compound, symmetry, case, theory, remark, result, observed
VCoSi, "F-43m, cubic", -, DFT (r2SCAN), doubtful, hole eff. mass (directional harmonic avg.) 0.758 m₀, -
HfSn3O8, "Cmmm, orthorhombic", "(001) biaxial strain, ε_∥ = -1.5%, ε_⊥ = 0", DFT (PBE), -, nearest-neighbor distance averaged over all atoms 2.060 Å; shortest Sn–X distance (X in the first shell) 2.058 Å; longest Sn bond length in the first coordination shell 2.087 Å, -
W3MoC4, Imm2, -, DFT (PBEsol), -, formation energy -0.24 eV per atom, -
GaAl2BN4, Pm, at 3 GPa, DFT (PBE), -, average volume per atom 9.5 Å³/atom, -
WMoO4, "Cm, monoclinic", 4.5 GPa, PBE+D3(BJ), without LO-TO splitting, highest Γ-point phonon frequency 727 cm-1, -
Ga5AlN2P4, "Cm, monoclinic", -, DFT (PBEsol), -, average volume per atom 16.9 Å³/atom, -
PtNi3GeSi3, Pm, +3% uniaxial strain along [100], DFT (LDA), -, electronic DOS in a window of about ±0.2 eV centered on the Fermi energy 0.285 states/eV per atom; σ_uniaxial (tensile > 0) 5.389 GPa, -
B2 CsCl, -, (001)-plane biaxial strain: +1.5%, LAK, without LO-TO splitting, highest Γ-point phonon frequency 94 cm-1, "CsCl (Pm-3m): highest zone-centre phonon = 101 cm⁻¹ (film, far-infrared transmission)"
AlBSb2, "R3m, rhombohedral", (0001)-plane biaxial strain: +1.5%, DFT (r2SCAN), -, average volume per atom 24.4 Å³/atom, -
TaMo6, "Fmmm, orthorhombic", uniaxial strain ∥ [010]: +3%, PET-MAD-S 1.6 (machine-learned potential), -, average volume per atom 16.3 Å³/atom, -
VHfCN, "P4/mmm, tetragonal", (001)-plane biaxial strain: +1%, MACE-MPA-0 (machine-learned potential), -, average volume per atom 10.9 Å³/atom, -
Ag3CuNi2Sn2, "Pm, monoclinic", (001)-plane biaxial strain: +2%, DFT (r2SCAN), -, computed band-gap energy 0.00 eV, -
Ag, "Im-3m, cubic", -, DFT (r2SCAN), -, electronic DOS in a window of about ±0.2 eV centered on the Fermi energy 0.271 states/eV per atom; Fermi-surface average of v_F 14.41 10⁵ m/s; elastic stiffness constant C11 95.17 GPa; elastic stiffness constant C12 104.6 GPa; elastic stiffness constant C44 56.89 GPa, -
Hf3ZrO8, Amm2, "+1.6% uniaxial strain along [100], other dimensions held", r²SCAN+rVV10, -, electron effective mass 0.89 m₀, -
ZrSnSe4, "Imma, orthorhombic", "(100) biaxial strain, ε_∥ = +2%, ε_⊥ = 0", DFT (PBE), -, nearest-neighbor distance averaged over all atoms 2.733 Å; shortest Se–X distance (X in the first shell) 2.706 Å; longest Se bond length in the first coordination shell 2.849 Å, -
chalcopyrite CdSnAs2, I-42d, -, PET-OMat-S (machine-learned potential), -, formation energy -0.12 eV per atom, "formation enthalpy = -60.7 kJ/mol, or -0.157 eV/atom"
SnWO5, "Pmc2_1, orthorhombic", (100)-plane biaxial strain: +3%, DFT (PBEsol), doubtful, shortest O–X distance (X in the first shell) 1.744 Å, -
wurtzite SiGe, -, -, Tersoff (force field), -, average volume per atom 21.3 Å³/atom, -
PdNi3GeSi3, "Pm, monoclinic", (100)-plane biaxial strain: -2.25%, PW91, -, electronic DOS in a window of about ±0.2 eV centered on the Fermi energy 0.272 states/eV per atom, -
Hf4ZrC4P, "R3m, rhombohedral", -, MACE-MPA-0 (machine-learned potential), -, arithmetic mean of the Voigt and Reuss shear moduli 146.7 GPa; E_VRH 364.4 GPa; elastic stiffness constant C11 445.2 GPa; elastic stiffness constant C12 135.3 GPa; elastic stiffness constant C13 146.3 GPa; elastic stiffness constant C33 373.5 GPa, -
Ti2CN, "R-3m, rhombohedral", at the lattice parameters of Hf2CN, vdW-DF2, -, electronic DOS in a window of about ±0.2 eV centered on the Fermi energy 0.512 states/eV per atom; Fermi-surface average of v_F 4.100 10⁵ m/s, -
Ga3PAs2, P3m1, +1% biaxial strain in the (0001) plane, PBE0@PBE, -, computed lowest direct bandgap 1.790 eV, -
BaMgOS, "R3m, rhombohedral", -, revTPSS, -, hole eff. mass (directional harmonic avg.) 0.705 m₀, -
TaSTe, "F-43m, cubic", -, DFT (PBEsol), doubtful: the cell is unstable against strain in DFT, elastic stiffness constant C11 15.32 GPa; elastic stiffness constant C12 66.59 GPa; elastic stiffness constant C44 -9.95 GPa, -
TaNbN2, "P3m1, trigonal", -, TPSS, -, electronic DOS in a window of about ±0.2 eV centered on the Fermi energy 0.250 states/eV per atom; Fermi-surface average of v_F 3.374 10⁵ m/s, -
PbSnO3, "P4mm, tetragonal", -, DFT (PBE), -, formation energy -1.34 eV per atom, -
ZrWC, "P3m1, trigonal", "(11-20) biaxial strain, ε_∥ = -2.25%, ε_⊥ = 0", CHGNet 0.3.0 (machine-learned potential), -, strain energy 22.46 meV/atom; mean biaxial stress (tension positive) -11.07 GPa, -
InGaAsSb, "R3m, rhombohedral", (0001)-plane biaxial strain: -4.5%, PET-MAD-S 1.6 (machine-learned potential), -, strain energy 37.51 meV/atom; mean biaxial stress (tension positive) -4.870 GPa, -
SiSn, "Fm-3m, cubic", -, revPBE, without LO-TO splitting, highest Γ-point phonon frequency 175 cm-1, -
SrGa2TiO6, "R32, rhombohedral", -, LAK, -, average volume per atom 11.3 Å³/atom, -
Na2NbNO6, R32, -, HSE06@PBE, -, computed lowest direct bandgap 4.002 eV, -
AlBN2, "P3m1, trigonal", -, GW (G₀W₀@PBEsol), -, computed band-gap energy 5.59 eV, -